First-principles data

Within DD-r2SCANH, YCd2AsO6 (R3) is found to have a theoretical direct band gap of 4.480 eV.
Within DFT-HSE06, B4P3Sb (P3m1) is found to have a theoretical direct band gap of 1.962 eV.
BeO (Pm-3n) (at 10 GPa) was studied in DFT-HSE06, where its theoretical direct band gap equals 7.205 eV. Experimentally, BeO (wurtzite, P63mc) at ambient pressure has a band gap of 10.6 eV.
Within DFT (LDA), As₂B₅Bi₂Sb (No. 160) is found to have a theoretical direct band gap of 0.757 eV.
AsBr₆Cs₂Na (No. 225) (fixed Cs₂NaInBr₆ cell) was studied in sX-LDA, where its theoretical direct band gap equals 3.075 eV.
Within DFT-HSE06, MgSe₂ (No. 166) (+3.6% biaxial strain parallel to (0001), zero out-of-plane strain) is found to have a theoretical direct band gap of 1.085 eV, an energy difference ΔE with respect to the unstrained lattice of 19.60 meV atom⁻¹ and an average of the two in-plane principal stresses (tension taken as positive) of 3.255 GPa.
BiInS₃ (No. 12) was studied in HSE06+D3(BJ), where its theoretical direct band gap equals 2.180 eV. As measured, BiInS3 (Pnma) has a band gap of 1.3 eV (film, 500 nm, optical absorption).
Within DD-r2SCANH, As₂BaGeO₈ (No. 12) (-0.5% equibiaxial strain in (001)) is found to have a theoretical direct band gap of 7.198 eV.
Within BLYP, BLiSe₂ (No. 122) (3 GPa) is found to have a theoretical direct band gap of 2.306 eV.
PbO2 (Pnnm) was studied in CAM-B3LYP (remark: doubtful), where its theoretical direct band gap equals 2.516 eV.
La2CaSnO6 (R-3) was studied in DFT-HSE06, where its theoretical direct band gap equals 6.150 eV.
BeCuInSe₃ (No. 8) was studied in DFT-PBEsol, where its theoretical direct band gap equals 0.316 eV.
CaMgO₂ (No. 166) (-1.6% equibiaxial strain in (0001)) was studied in r2SCANh, where its theoretical direct band gap equals 6.268 eV.
Within DFT-HSE06, HLaTe₂ (No. 11) is found to have a theoretical direct band gap of 2.011 eV.
Al₄P₃Sb (No. 121) was studied in DFT-HSE06, where its theoretical direct band gap equals 1.848 eV.
Bi₂CaO₆Pd (No. 146) was studied in MN12-L, where its theoretical direct band gap equals 2.101 eV.
GaInO₇Zn₄ (No. 194) (+1.2% equibiaxial strain in (0001)) was studied in r2SCAN+D3(BJ), where its theoretical direct band gap equals 1.530 eV.
Ca₂CdSe₂Te₄Zn₃ (No. 5) was studied in DD-r2SCANH, where its theoretical direct band gap equals 2.304 eV.
Be₂F₃I (No. 8) was studied in optB88-vdW+U, where its theoretical direct band gap equals 4.695 eV.
Within LC-ωPBE, AgBHg₂Se₄ (No. 82) (-0.8% equibiaxial strain in (001)) is found to have a theoretical direct band gap of 5.083 eV.
LiVF6 (Fm-3m) was studied in r2SCAN+D3(BJ)-ATM, where its theoretical direct band gap equals 3.417 eV.
Al₃In₂N₅ (No. 160) (15 GPa) was studied in DFT-HSE06, where its theoretical direct band gap equals 2.288 eV.
Within DFT-HSE06, I₂Sn (No. 156) (applied [0001]–[11̄00] shear of +1.12%) is found to have a theoretical direct band gap of 2.327 eV. When I2Sn (layered 2H-PbI2 type (1T) monolayer, P-3m1) is measured, the band gap is 2.94 eV (monolayer, film, scanning tunnelling spectroscopy).
Within DFT-r2SCAN, S₄Se₄Sn₃Zr (No. 156) is found to have a theoretical direct band gap of 0.689 eV.